Computed values

At the r2SCAN level, the full-Heusler FeCo2Ge (110) surface shows a surface energy γ of 1.99 J m-2.
At the PBEsol+DMFT at 600 K with a fixed double counting level, orthorhombic PdMn2VP2 (Pmc21) shows a smaller of the magnetic-ion shares of the valence and conduction band edge states in DMFT, taken as 0 when no gap exists or a wide band sets it of 0.00 %.
At the r2SCAN level, tetragonal Ho5Li3S8 (I4/mmm) shows a shear modulus of elasticity of 51.4 GPa and a modulus of elasticity of 127 GPa.
According to r2SCAN+rVV10, the orthorhombic Rh2CaO4 (100) surface (Pnma) has a surface energy γ of 1.73 J m-2.
According to the RPA on formation and cohesion (on r2SCAN's orbitals), cubic AlFeCo2 (Fm-3m) (remark: from ferromagnetic hcp Co) has a random-phase-approximation (RPA) formation energy of -0.298 eV/atom. In experiments on AlFeCo2 (alloy, Pm-3m), the formation enthalpy is -90 kJ/mol (298 K, high-temperature direct synthesis calorimetry).
According to diffusion Monte Carlo on cohesion (with LDA's fixed nodes), tetragonal Al2AsP (I-42d) has a diffusion Monte Carlo cohesive energy of 4.03 eV/atom.
According to r2SCAN+rVV10, rhombohedral AsTe3 (R-3m) has a net magnetization of 0.00 Bohr magnetons per atom.
At the DD-RSH-CAM level, trigonal ScKSiO4 (P31c) shows a calculated band-gap energy of 8.40 eV.
At the r2SCAN level, BaIn4 (I4/mmm) shows a volume of 30.3 A^3/atom.
According to r2SCAN+rVV10, SbSiTe3 (R-3) has an E_form of -0.14 eV/atom.
At the r2SCAN level, the hexagonal GaZnMn (11-20) surface (P63/mmc) shows a work function φ of 4.54 eV.
At the r2SCAN level, monoclinic Sc7Ge2Te2 (C2/m) shows a bulk elastic modulus of 78 GPa.
At the HSE06 level, monoclinic Sr3Si2As4 (C2/c) shows a calculated band-gap energy of 1.54 eV.
At the r2SCAN level, tetragonal Al2MnCr3 (P4mm) shows an E_form of -0.15 eV/atom.
According to r2SCAN, tetragonal Zn2PI (I-42d) has a shear modulus of elasticity of 21 GPa and a modulus of elasticity of 54 GPa.
At the r2SCAN level, tetragonal AgCs2F6 (I4/mmm) shows a calculated Eg (direct) of 0.42 eV.
At the r2SCAN0 level, rhombohedral HfCaO3 (R3c) shows a volume of 12.9 A^3/atom.
According to r2SCAN, Ni5B2 (C2/c) has an E_form of -0.26 eV/atom.
At the derived from r2SCAN and from diffusion Monte Carlo on cohesion (with LDA's fixed nodes) level, tetragonal Ba2SeO5 (I4mm) shows a cohesive energy per unit volume from diffusion Monte Carlo of 0.267 eV/Å³.
According to the RPA on the spins' coupling (on r2SCAN+U's orbitals), Fe2O4B warwickite (P21/c) has an E_AFM − EFM (RPA) of -46 meV per magnetic atom.
At the r2SCAN+U level, rhombohedral NiMg3O4 (R-3m) shows a shear modulus of elasticity of 128 GPa and a modulus of elasticity of 310 GPa.
At the r2SCAN+U level, hetaerolite (Mn2ZnO4) shows a maximum local magnetic moment of 3.33 μ_B, a saturation magnetisation μ_0M_s of 0.00 T and an energy of the lowest non-ferromagnetic order relative to the ferromagnetic state of -44 meV per magnetic atom.
At the r2SCAN level, the tetragonal Ga4V2Hf (101) surface (I4/mmm) shows a work function φ of 4.61 eV.
According to r2SCAN, the tetragonal ScLaSi (001) surface (I4/mmm) has a work function φ of 2.28 eV.
According to r2SCAN+rVV10, cubic Co2CuS4 (Fd-3m) has an E_form of -0.54 eV/atom.
According to AFQMC on the volume (with the RPA's size correction), trigonal GaSiO3 (P-31m) has an AFQMC equilibrium volume of 11.50 A^3/atom, a relative AFQMC correction to the equilibrium volume of 0.2 % and a bulk modulus from auxiliary-field quantum Monte Carlo of 158.6 GPa.
According to r2SCAN, ilmenite TiCdO3 has a shear modulus of elasticity of 57 GPa and a modulus of elasticity of 153 GPa. As measured, TiCdO3 (perovskite, Pnma) has a shear modulus of 98 GPa (isotropic aggregate value).
According to r2SCAN, the tetragonal Nb2CuLaO7 (101) surface (P4/mmm) has a surface energy γ of 0.85 J m-2.
At the HSE06 level, orthorhombic AuK2P (Cmcm) shows a calculated band-gap energy of 1.49 eV.
According to AFQMC on cohesion (against r2SCAN), trigonal SnLi2N2 (P-3m1) has an AFQMC correction to the cohesive energy of 0.09 eV/atom.
According to HSE06, Ba4Zr3O10 (I4/mmm) has a calculated band-gap energy of 4.69 eV.
At the r2SCAN+U level, Li3FeIn2O6 (C2/m) shows a net magnetization of 0.00 Bohr magnetons per atom.